First-principles data

| compound | symmetry | system | method | remark | result | experiment |
|---|---|---|---|---|---|---|
| rock-salt CrN | No. 225 | - | revTPSS | - | atomic volume 8.7 Å³/atom | volume = 8.92 Å³/atom (diffraction) |
| KI | No. 225 | - | BLYP | - | lattice parameter a 7.331 Å | a = 7.066 Å (cubic) |
| Zn$_2$In$_2$S$_5$ | No. 160 | on the r2SCAN+rVV10 structure | r2SCAN0 | - | computed energy gap 1.68 eV | band gap = 2.5 eV (IIIa, 300 K, direct, E perpendicular to c, reflection) |
| Cs2Ba3(P2O7)2 | P212121 | - | optB88-vdW | - | enthalpy of formation -2.81 eV atom⁻¹ | - |
| CsGdCdSe$_3$ | No. 63 | - | AM05 | - | atomic volume 32.0 Å³/atom | volume = 31.48 Å³/atom (153 K, diffraction) |
| 1T-ZrS$_2$ | No. 164 | - | HSE06 | without LO-TO splitting | highest optical phonon frequency at Γ 341 1/cm | highest zone-centre phonon = 334 cm⁻¹ (1T trigonal, 300 K, micro-Raman spectroscopy) |
| Bi7O5F11 | C2 | - | PBE0 | it relaxed far from the starting structure | computed smallest direct gap 6.07 eV | band gap = 4.05 eV (UV-vis diffuse reflectance) |
| Ba3P3O10Cl | Pca21 | on the r2SCAN structure | G0W0@r2SCAN | - | computed energy gap 8.42 eV | - |
| LiGaO2 | Pna21 | - | LDA | - | enthalpy of formation -2.30 eV atom⁻¹ | - |
| rock-salt PbTe | - | - | SCAN | - | bulk modulus 42 GPa | bulk modulus = 42.6 GPa (single crystal, 200 K, from single-crystal elastic constants) |
| RbBa$_2$P$_5$O$_{15}$ | No. 7 | - | vdW-DF2 | - | atomic volume 15.9 Å³/atom | volume = 14.94 Å³/atom (173 K, diffraction) |
| rhodochrosite (manganese carbonate) | R-3c | - | optB88-vdW | - | enthalpy of formation -1.59 eV atom⁻¹ | formation enthalpy = -895 kJ/mol (MgCO3 type, 298 K) |
| Li2TiGeO5 | P4/nmm | - | B3LYP | - | atomic volume 11.0 Å³/atom | - |
| CsCeCdSe3 | Cmcm | - | BLYP | - | enthalpy of formation -1.45 eV atom⁻¹ | - |
| WB$_4$ | No. 194 | - | HSE06 | - | enthalpy of formation -0.25 eV atom⁻¹ | - |
| Ba$_2$YInSe$_5$ | No. 36 | - | B3LYP | - | computed energy gap 2.39 eV | band gap = 2.31 eV (powder, diffuse reflectance) |